DFT results

Calculations on Zr2SSe3 (P-1, #2) with rVV10 yield a lowest optical phonon at the zone centre (negative if imaginary) of 52.70 cm⁻¹.
With rVV10, we obtain for ZrLi2I6 (R-3, #148) a formation energy of -1.42 eV/atom.
With SCAN+rVV10, we obtain for Sn3S2I2 (C2/m, #12) a volume of 32.8 Å³/atom.
With HSE06 hybrid DFT, we obtain for Zn3CdSe2Te2 (Cm, #8) (+1.2% equibiaxial strain in (001)) a theoretical smallest direct gap of 1.450 eV, an energy relative to the unstrained cell of 1.876 meV/atom and a mean in-plane stress, positive in tension of 0.900 GPa.
With r2SCAN meta-GGA, we obtain for CdSiF6 (R-3) (-1% biaxial strain in the (10-10) plane) a volume of 12.1 Å³/atom.
With DFT-LDA, we obtain for Au3N (trigold nitride) (Pm-3m, #221) a formation energy of 0.86 eV/atom.
Calculations on NbSe2IBr (P-1, #2) with rVV10 yield a formation energy of -0.82 eV/atom.
Calculations on ZrVRu2 (P4/mmm) with PET-OMat-S (machine-learned potential) yield a volume of 15.6 Å³/atom.
With RPA@r²SCAN, we obtain for KBaBi (F-43m) a formation energy of -0.83 eV/atom.
Calculations on Cu3Ga (Pm-3m, #221) with DFT-LDA yield a density of states within about 0.2 eV of the Fermi level of 0.280 states/eV per atom and a mean Fermi velocity of 11.12 10⁵ m/s.
With GGA-PBEsol, we obtain for CoNbSi (P-62m, #189) a volume of 13.1 Å³/atom.
With r2SCAN meta-GGA, we obtain for InTe (Fm-3m) a volume of 30.2 Å³/atom. Experimentally, it has a volume of 29.22 Å³/atom (diffraction).
With revTPSS, we obtain for Al4P3As (P-4m2, #115) a mean electron effective mass of 0.30 m_e.
With GGA-PBEsol, we obtain for Mo2N (dimolybdenum nitride) (P-31m, #162) (fixed Nb2N cell) a phonon-limited resistivity at 300 K of 65.1 μΩ cm.
Calculations on InZnAsSe (R3m, #160) (+0.5% equibiaxial strain in (0001)) with r2SCAN meta-GGA yield an energy relative to the unstrained cell of 0.419 meV/atom and a mean in-plane stress, positive in tension of 0.579 GPa.
Calculations on Rb2ZnF4 (I4/mmm) (on the lattice of Rb2CdF4) with AM05 (remark: without LO-TO splitting) yield a highest zone-center phonon frequency of 391 cm-1.
Calculations on YLi3As2 (P-3m1, #164) with LC-ωPBE yield a theoretical smallest direct gap of 6.111 eV.
Calculations on Ag3PS4 (silver orthothiophosphate) (P-43m, #215) with BLYP yield a theoretical band gap of 0.18 eV. In the lab, Ag3PS4 (Pmn21) shows a band gap of 2.43 eV (powder, diffuse reflectance).
Calculations on Au2BrI (P-421m, #113) (under 2 GPa) with HSE06+D3(BJ) yield a theoretical smallest direct gap of 2.427 eV.
Calculations on W2TiSi2C5 (R3m) (+2% uniaxial strain along [0001]) with GGA-PBEsol yield a lowest optical phonon at the zone centre (negative if imaginary) of 45.31 cm⁻¹.
Calculations on InCd2AgSe4 (I-42m, #121) with GGA-PBEsol (remark: doubtful: the gap is so narrow that the bands may be inverted) yield a mean electron effective mass of 0.03 m_e.
With r2SCAN meta-GGA, we obtain for FeTi5 (P4/mmm, #123) a density of 5.194 g/cm³, a mean distance to the nearest neighbour of 2.706 Å, a lattice constant a of 2.952 Å, a lattice constant c of 10.83 Å and a mean distance from the Ti site to its first shell of neighbours of 2.941 Å.
Calculations on WBaF6 (Fm-3m, #225) with MS-PBEl yield a formation energy of -2.71 eV/atom.
With r2SCAN meta-GGA, we obtain for Ba4As2HBr (R-3m, #166) (+1.5% equibiaxial strain in (0001)) a strain normal to the (0001) plane of -2.685 %.
With GGA-PBEsol, we obtain for LiHgBiF6 (P3) (+0.5% uniaxial strain along [0001]) a volume of 12.2 Å³/atom.
Calculations on TaHfScO6 (P42nm, #102) (uniaxial strain ∥ [100]: +3%) with r²SCAN+D3(BJ) yield a mean electronic relative permittivity of 4.673 and a long-wavelength refractive index (mean over directions) of 2.162.
Calculations on scheelite-type yttrium orthoarsenate (I41/a, #88) with r2SCAN meta-GGA yield a volume of 11.7 Å³/atom. As measured, YAsO4 (I41/amd) has a volume of 12.40 Å³/atom (diffraction).
With rev-vdW-DF2, we obtain for HfMoS3Te (P3m1) a lowest optical phonon at the zone centre (negative if imaginary) of 24.02 cm⁻¹.
With GGA-PBEsol, we obtain for D03 GaFe3 (Fm-3m, #225) (under 6 GPa) (remark: without LO-TO splitting) a highest zone-center phonon frequency of 299 cm-1.
With optB88-vdW, we obtain for Hf3Se4Te2 (C2/m) (-1.5% biaxial strain in the (100) plane) a theoretical band gap of 0.00 eV.
Calculations on Sr4GeSe5 (I4, #79) (fixed Ca4GeSe5 cell) with HSE06 hybrid DFT yield a theoretical smallest direct gap of 2.817 eV.
With PET-MAD-S 1.6 (machine-learned potential), we obtain for ZnIr7 (Fm-3m, #225) a formation energy of -0.03 eV/atom.